DFT results

We ran HISS on Rb4NiO4 in C2/m and found that its largest spin moment on one atom is 1.130 μB.
When the (001) surface of Bi₂RuNaO₆ in P2₁/c (film thickness 12.0 Å) is calculated with HSE (remark: not the ground state), the largest spin moment on one atom is 1.808 μB.
We ran HSE on the (100) surface of MnNaRb₂F₆ in I4/mmm (film thickness 11.7 Å) and found that its largest spin moment on one atom is 3.467 μB.
We ran vdW-DF2 on V₅S₈ in C2/m (remark: doubtful: the moment doesn't fit the electron count, so bands are partly filled on this k-mesh) and found that its largest spin moment on one atom is 1.595 μB. Measurements on it find an ordered moment of 1.5 μB (for V, neutron diffraction).
We ran HSE on the (010) surface of MnCaF₆ in C2/m (film thickness 14.3 Å) and found that its largest spin moment on one atom is 2.648 μB.
We ran r²SCAN on the (100) surface of VZn₂O₄ in C2/m (film thickness 10.2 Å) and found that its largest spin moment on one atom is 0.873 μB.
We ran HISS on the (112̄0) surface of V₃PO₇ in R3m (film thickness 12.0 Å) and found that its largest spin moment on one atom is 1.652 μB.
We ran AM05 on MoNiSrBaO₆ in F4̄3m and found that its largest spin moment on one atom is 1.561 μB.